{"compound": "TeTi₂V", "space_group": "P4₂/mmc", "method": "DFT (PBE)", "volume per atom [Å^3/atom]": 16.5}
{"compound": "Cs2LiCoCl6", "space_group": "P-3m1", "method": "r²SCAN+rVV10", "volume per atom [Å^3/atom]": 25.4}
{"compound": "Ag₂ClITe₄", "space_group": "C2", "method": "r²SCAN+rVV10", "volume per atom [Å^3/atom]": 32.5}
{"compound": "AlMn₂O₆Sb", "space_group": "R3", "method": "r²SCAN+U", "volume per atom [Å^3/atom]": 11.0}
{"compound": "AlPt₄Si", "space_group": "P4/mmm", "method": "DFT (r2SCAN)", "volume per atom [Å^3/atom]": 15.6}
{"compound": "LaTiAsH", "space_group": "P4/nmm", "method": "DFT (r2SCAN)", "volume per atom [Å^3/atom]": 18.1}
{"compound": "Ca₅Mn₄O₁₀", "space_group": "C2", "method": "r²SCAN+U", "volume per atom [Å^3/atom]": 12.7}
{"compound": "BaMgO₄Ti", "space_group": "P6₃", "method": "DFT (r2SCAN)", "volume per atom [Å^3/atom]": 16.5}
{"compound": "pyrochlore Cd₂O₇Sb₂", "method": "DFT (r2SCAN)", "volume per atom [Å^3/atom]": 12.4}
{"compound": "ClGaTe", "space_group": "Pnnm", "method": "DFT (PBE)", "volume per atom [Å^3/atom]": 33.1, "measured": "volume 28.80 Å³/atom (diffraction)"}
{"compound": "Cl₃Mo", "space_group": "C2/m", "method": "hybrid DFT (HSE06)", "volume per atom [Å^3/atom]": 28.0, "measured": "Cl3Mo (C2/c): volume 22.32 Å³/atom (diffraction)"}
{"compound": "F₆MgSn₂", "space_group": "P2₁/c", "method": "DFT (r2SCAN)", "volume per atom [Å^3/atom]": 18.6}